At the HSE level, KCuHfSe3 (Cmcm) shows a computed minimum direct energy gap of 1.15 eV. In experiments on KCuHfSe3 (P21/m), the band gap is 1.3 eV (powder, diffuse reflectance).

According to PBE0, monoclinic TlGeBr₂Cl (#8) has a magnetic moment per atom of 0.00 μB/atom.

At the r²SCAN level, trigonal ordered Mg₀.₅Cd₀.₅S (#156) shows a cell volume per atom of 24.0 A^3/atom.

At the r²SCAN, averaged at 300 K level, tetragonal SnI₂·2H₂O (#119) shows an average hole effective mass of 0.13 mₑ.

At the r²SCAN level, Zr2TeS (P-6m2) shows a cell volume per atom of 20.9 A^3/atom.

At the r²SCAN level, tetragonal ordered Cs₀.₅Na₀.₅Co₂As₂ (#123) shows a D_calc of 6.01 g/cm³, a decomposition energy (negative if stable) of 0 meV/atom, an E_coh per atom of 3.55 eV/atom and a density of states at the Fermi level of 0.35 per eV per atom.

According to HSE, anorpiment (diarsenic trisulfide) has a computed minimum direct energy gap of 2.90 eV. As measured, As2S3 (phase not stated) has a smallest direct gap of 2.9 eV (single crystal, 10 K, strong direct-transition edge, optical absorption).

At the r²SCAN+rVV10 level, monoclinic ordered KBr₀.₅Cl₂.₅ (#12) shows a D_calc of 2.44 g/cm³.